crystal  symmetry  functional  remark  result  experiment
BaTeO3  P21/m  DFT-HSE06  -  calculated least direct gap 3.88 eV; calculated band gap with spin-orbit coupling 3.84 eV  smallest direct gap = 3.8 eV (powder, diffuse reflectance), band gap = 3.7 eV (powder, diffuse reflectance)
K2Li3GaO4  Ibam  DFT-r2SCAN  -  calculated least direct gap 4.54 eV  -
Nd2Pt2O7  Fd-3m  DFT-HSE06  4f levels left out  calculated least direct gap 3.14 eV  -
rock-salt strontium selenide  Fm-3m  DFT-HSE06  -  calculated least direct gap 3.74 eV  smallest direct gap = 4.47 eV (single crystal, optical spectra)
ZrCoBi  F-43m  DFT-HSE06  -  calculated least direct gap 2.31 eV  -
erbium oxysulfide  P-3m1  DFT-HSE06  4f levels left out  calculated least direct gap 4.27 eV  -
magnesium pyrovanadate  C2/m  DFT-HSE06  -  calculated least direct gap 4.18 eV  -
Na3Ca3AlAs4  P63mc  DFT-HSE06  -  calculated least direct gap 1.60 eV  -
distrontium germanide  Fm-3m  DFT-HSE06  -  calculated least direct gap 0.76 eV; calculated band gap with spin-orbit coupling 0.75 eV  -
RbCdGeAs2  P-1  r2SCAN+rVV10  -  calculated least direct gap 1.12 eV  -
RbScS2  R-3m  DFT-HSE06  -  calculated least direct gap 3.68 eV  -
CsDy2Cu3S5  Cmcm  DFT-HSE06  4f levels left out  calculated least direct gap 2.41 eV  -
lithium hexahydroaluminate  R-3  DFT-HSE06  -  calculated least direct gap 4.91 eV  -
Be2TeSe  P-4m2  DFT-HSE06  -  calculated least direct gap 2.62 eV  -
Ca6ZrO8  Fm-3m  r2SCAN+rVV10  -  calculated least direct gap 4.60 eV  -
AgZn2BO4  I-42m  r2SCANh  -  calculated least direct gap 2.78 eV; density 6.31 g/cm³; energy above competing phases 43 meV/atom  -